Simulation summary

## InBNP (P3m1)
PBEsol results
lattice constant a: 3.340 Å
lattice constant c: 5.677 Å
density: 5.167 g/cm³
mean distance to the nearest neighbour: 1.815 Å
shortest distance from B to its first shell of neighbours: 1.534 Å
longest distance from B to its first shell of neighbours: 1.534 Å

## rock-salt TaC (Fm-3m)
PBEsol results
lattice constant a: 4.443 Å
density: 14.61 g/cm³
mean distance to the nearest neighbour: 2.222 Å
shortest distance from Ta to another atom: 2.222 Å
lab value: a = 4.45 Å, density = 14.65 g/cm³ (NaCl type, X-ray)

## ordered Cd0.25Hg0.25Zn0.5Se (P3m1), biaxial ε∥ = +2%, (0001) plane
PBEsol results
lattice constant a: 4.218 Å
lattice constant c: 13.53 Å
density: 6.051 g/cm³
mean distance to the nearest neighbour: 2.527 Å
shortest distance from Cd to its first shell of neighbours: 2.616 Å
longest distance from Cd to its first shell of neighbours: 2.629 Å

## Mo3ReS5Se3 (P3m1), biaxial ε∥ = -0.8%, (0001) plane
PBE+D3(BJ) results
lattice constant a: 3.185 Å
lattice constant c: 24.51 Å
density: 6.718 g/cm³
mean distance to the nearest neighbour: 2.437 Å
shortest distance from Re to its first shell of neighbours: 2.388 Å
longest distance from Re to its first shell of neighbours: 2.391 Å

## Sb2S3 (R-3m), -0.5% biaxial strain in the (0001) plane
PBE+D3(BJ) results
lattice constant a: 3.859 Å
lattice constant c: 27.31 Å
density: 4.804 g/cm³
mean distance to the nearest neighbour: 2.701 Å
shortest distance from Sb to its first shell of neighbours: 2.660 Å
longest distance from Sb to its first shell of neighbours: 2.864 Å
lab value: unstrained Sb2S3 (Pnma): density = 4.6 g/cm³ (293 K)

## Sb2Se3 (C2/c), pressurized to 2 GPa
PBE+D3(BJ) results
lattice constant a: 10.01 Å
lattice constant b: 7.340 Å
lattice constant c: 7.104 Å
density: 6.415 g/cm³
mean distance to the nearest neighbour: 2.680 Å
mean distance from the Se site to its 8 nearest neighbours: 3.223 Å
lab value: Sb2Se3 (orthorhombic, Pnma) at ambient pressure: density = 5.81 g/cm³

## monoclinic NiWO4, under uniaxial strain of -3.6% in the [001] direction
r2SCAN results
lattice constant a: 4.643 Å
lattice constant b: 5.726 Å
lattice constant c: 4.742 Å
density: 8.075 g/cm³
mean distance to the nearest neighbour: 1.871 Å
shortest distance from O to its first shell of neighbours: 1.810 Å
lab value: NiWO4 (P2/c): a = 4.6, b = 5.666, c = 4.912 Å (powder X-ray diffraction, on the paper's own axes)

## Al2PAs (Pm)
PBE results
lattice constant a: 6.878 Å
lattice constant b: 3.972 Å
lattice constant c: 9.730 Å
density: 2.996 g/cm³
mean distance to the nearest neighbour: 2.414 Å
β of the conventional cell: 90.01 °

## MgCd2Zn3O6 (C222)
PBE results
lattice constant a: 4.800 Å
lattice constant b: 14.34 Å
lattice constant c: 4.796 Å
density: 5.444 g/cm³
mean distance to the nearest neighbour: 2.041 Å
shortest distance from Zn to its first shell of neighbours: 2.015 Å

## In3Ga4P7 (R3m)
PBEsol results
lattice constant a: 3.975 Å
lattice constant c: 68.49 Å
density: 4.465 g/cm³
mean distance to the nearest neighbour: 2.399 Å
shortest distance from P to its first shell of neighbours: 2.346 Å
longest distance from P to its first shell of neighbours: 2.541 Å

## Ge5SiP6, free-standing 2D crystal
PBEsol results
lattice constant a: 3.595 Å
lattice constant b: 21.06 Å
mean distance to the nearest neighbour: 2.327 Å
height between the outermost atoms: 4.877 Å
shortest distance from P to its first shell of neighbours: 2.254 Å
longest distance from P to its first shell of neighbours: 2.374 Å

## WTi3Si2Ge2 (Pm)
r2SCAN results
lattice constant a: 4.924 Å
lattice constant b: 3.053 Å
lattice constant c: 8.172 Å
density: 7.149 g/cm³
mean distance to the nearest neighbour: 2.635 Å
β of the conventional cell: 90.34 °

## Co3NiSi8 (I4/mmm)
PBE results
lattice constant a: 5.367 Å
lattice constant c: 10.75 Å
density: 4.934 g/cm³
mean distance to the nearest neighbour: 2.321 Å
shortest distance from Co to its first shell of neighbours: 2.319 Å
longest distance from Co to its first shell of neighbours: 2.319 Å

## In2SeS (P-6m2)
PBE+D3(BJ) results
lattice constant a: 3.956 Å
lattice constant c: 16.48 Å
density: 5.067 g/cm³
mean distance to the nearest neighbour: 2.597 Å

## Hf4ZrNbN6 (P3m1), +3% biaxial strain in the (0001) plane
r2SCAN results
lattice constant a: 3.280 Å
lattice constant c: 15.26 Å
density: 11.47 g/cm³
mean distance to the nearest neighbour: 2.261 Å
shortest distance from Nb to its first shell of neighbours: 2.287 Å
longest distance from Nb to its first shell of neighbours: 2.292 Å

## Eu3Au7B2 (P63/mmc)
PBE+U results
lattice constant a: 6.000 Å
lattice constant c: 15.31 Å